| compound | symmetry | case | theory | remark | volume [Å³ per atom] | expt. |
|---|---|---|---|---|---|---|
| Cs2TlInCl6 | P4/mmm, #123 | - | DFT-PBEsol | - | 32.3 | - |
| Li4NiN2 | Immm, #71 | - | DFT-HSE06 | not the ground state | 12.4 | - |
| HfTaV2O6 | R3, #146 | at 15 GPa | CHGNet 0.3.0 (machine-learned potential) | - | 11.1 | - |
| Ru3Ge | P63/mmc, #194 | - | DFT-PBEsol | - | 13.6 | - |
| Hf3NbCN2 | Imm2, #44 | +1% uniaxial strain along [001] | PET-OMAD-S (machine-learned potential) | - | 13.0 | - |
| Pt7Cu | Fm-3m, #225 | +1% uniaxial strain along [111] | MEAM (force field) | - | 14.8 | unstrained Pt7Cu (Fm-3m): volume = 14.77 Å³/atom (diffraction) |
| Hf3NbCN3 | Amm2 | - | DFT-r2SCAN | - | 11.6 | - |
| Sc2CuInO5 | P3m1, #156 | at 3 GPa | DFT-r2SCAN | - | 11.9 | - |
| CaCdZnSe3 | Imm2, #44 | - | PBEsol+D3(BJ) | - | 27.0 | - |
| C2N2S2Se | Pnma | at 0.5 GPa | HSE06+D3(BJ) | - | 18.4 | C2N2S2Se (Pnma) at ambient pressure: volume = 20.37 Å³/atom (diffraction) |
| ordered TaW0.8Mo0.2 | P4/mmm, #123 | -3% uniaxial strain along [110] | PET-MAD-S 1.6 (machine-learned potential) | - | 16.7 | - |
| Mg4Ag3 | I4/mmm, #139 | - | PET-OMAD-S (machine-learned potential) | - | 18.3 | - |
| VNbCo6 | P-6m2, #187 | - | DFT-PBEsol | - | 11.0 | - |
| SrCaAl2O5 | Cm | - | DFT-PBEsol | - | 11.9 | - |
| SiSe2 | P-3m1, #164 | +1.5% biaxial strain in the (0001) plane | r²SCAN+D3(BJ) | - | 22.0 | unstrained SiSe2 (Ibam): volume = 28.25 Å³/atom (diffraction) |
| MnCoPd2Ni2 | P2/m, #10 | - | DFT-r2SCAN | - | 12.7 | - |
| Cu2ZnGeS2Te2 | C2, #5 | - | DFT-r2SCAN | - | 22.5 | - |
| RuAg7 | I4/mmm | - | DFT-PBEsol | - | 16.2 | - |
| BaSrSbCl | R3m, #160 | - | DFT-HSE06 | - | 38.0 | - |
| chalcopyrite ZnSnAs2 | I-42d | - | DFT-r2SCAN | - | 25.3 | volume = 25.04 Å³/atom (diffraction) |
| Co4Ag3 | R-3m | - | EAM (force field) | - | 13.9 | - |
| Ni2Se | Cmcm, #63 | -1% uniaxial strain along [001] | rVV10 | - | 16.0 | - |
| β-GaS | P63/mmc | at 4 GPa | HSE06+D3 | - | 19.8 | GaS (P63/mmc) at ambient pressure: volume = 21.57 Å³/atom (diffraction) |
| Ba5Bi4 | Cmce | at 2 GPa | DFT-PBEsol | - | 39.2 | - |
| FeIrPtGa | F-43m, #216 | - | DFT-PBEsol | - | 13.8 | - |
| Ti4VIn3 | I4/mmm, #139 | +1% uniaxial strain along [100] | DFT-PBEsol | - | 17.5 | - |
| SnTeS4 | P-1 | - | PET-OMat-S+D3(BJ) (machine-learned potential) | - | 23.4 | - |
| YZnAl | P63/mmc, #194 | -3.6% biaxial strain in the (0001) plane | DFT-PBEsol | - | 19.3 | - |
| Co3BiO8 | R-3m, #166 | at 20 GPa | PET-OMat-S (machine-learned potential) | - | 10.3 | - |
| In3Al2PSb4 | C2, #5 | -1.5% biaxial strain in the (001) plane | DFT-HSE06 | - | 29.9 | - |
| C2H5N3O3 | Cc, #9 | - | SevenNet-l3i5+D3(BJ) (machine-learned potential) | - | 8.6 | volume = 8.42 Å³/atom (77 K, diffraction) |
| CrTa4NbB6 | P2/m, #10 | - | r²SCAN+rVV10 | - | 11.5 | - |